Computed values

With HSE06 hybrid DFT, we obtain for ordered In0.75Ga0.25N (Cm, #8) a computed band gap of 1.17 eV.
With optB88-vdW, we obtain for C2 N5 Ti7 (C2/m, #12) (ordered C2/m structure with 43% unlike-atom pairs) a computed band gap of 0.00 eV.
With DFT (PBE), we obtain for Al1 As1 O4 (I-4, #82) (under biaxial strain of -0.8% in the (001) plane) a computed band gap of 4.50 eV.
With DFT (PBEsol), we obtain for hcp Cu (under biaxial strain of -2.4% in the (11-20) plane) a computed band gap of 0.00 eV. Experiment gives unstrained Cu (Fm-3m) a band gap of 0 eV (a metal, no gap).
With DFT (PBE), we obtain for TiSiCO6 (P2) a computed band gap of 3.63 eV.
With DFT (PBEsol), we obtain for GaY2N3 (P3m1) a computed band gap of 0.54 eV.
With HSE06 hybrid DFT, we obtain for Si a computed band gap of 1.21 eV. Experimentally, it has a band gap of 1.1 eV (bulk).
Calculations on Pb2Zn2SeTe3 (Pmmm) with DFT (PBE) yield a computed band gap of 0.00 eV.
With DFT (PBEsol), we obtain for In2PAs (P-4m2) (+1.5% shear strain between [110] and [001]) a computed band gap of 0.00 eV.
Calculations on Ge4 S1 Se1 Te2 (Pm, #6) (under biaxial strain of -2% in the (001) plane) with GW (G₀W₀@PBE) yield a computed band gap of 0.35 eV.
Calculations on the Ni-Pt compound NiPt (Pm-3m, #221) (cell parameters taken from NiAl) with DFT (PBE) yield a computed band gap of 0.00 eV. Experimentally, unstrained Pt0.5Ni0.5 (alloy, disordered fcc, Fm-3m) has a band gap of 0 eV (a metal, no gap).
Calculations on lanthanum lutetium oxide (La5LuO9) (P3m1, #156) with PBE0@PBE yield a computed band gap of 6.55 eV.
With HSE06 hybrid DFT, we obtain for PbMg4SeTe4 (R3m) a computed band gap of 1.96 eV.
With PBE0, we obtain for InAlO3 (R3c) a computed band gap of 4.59 eV.
With r2SCAN meta-GGA, we obtain for lead tin titanium sulfide (Pb2SnTiS6) (Pmm2, #25) a computed band gap of 0.00 eV.
With r2SCAN meta-GGA, we obtain for Bi2 Ge1 S2 Te2 (I-4m2, #119) (P = 6 GPa) a computed band gap of 0.00 eV.
Calculations on chromium iron oxide (CrFe3O6) (R3, #146) (under biaxial strain of -2% in the (0001) plane) with DFT (PBE) yield a computed band gap of 0.34 eV.
Calculations on barium calcium tungsten oxide (BaCaW2O8) (I-4, #82) (biaxially strained by -1.5% in the (001) plane, cell otherwise fixed) with DFT (PBEsol) yield a computed band gap of 4.22 eV.
With DFT (PBE), we obtain for Sn (Imma, #74) (under biaxial strain of -3% in the (001) plane) a computed band gap of 0.00 eV. As measured, unstrained Sn (α, Fd-3m) has a band gap of 0.0 eV (0 K).
With PBE0@PBE, we obtain for indium gallium oxide (InGaO3) (R32, #155) a computed band gap of 3.62 eV. In the lab, InGaO3 (β-Ga2O3 type, C2/m) shows a band gap of 3.3 eV (approximate).
With DFT-LDA, we obtain for magnesium tin oxide (MgSnO2) (P4mm, #99) (P = 2 GPa) a computed band gap of 1.13 eV.
With DFT (PBE), we obtain for Zr3BiN (Cmcm) a computed band gap of 0.00 eV.
With rVV10, we obtain for Ga1 Ge2 Sc1 Te5 (P3m1, #156) a computed band gap of 0.00 eV.
With DFT-LDA, we obtain for ordered Ge0.375Si0.625 (P3m1, #156) (under biaxial strain of -2% in the (0001) plane) a computed band gap of 0.18 eV.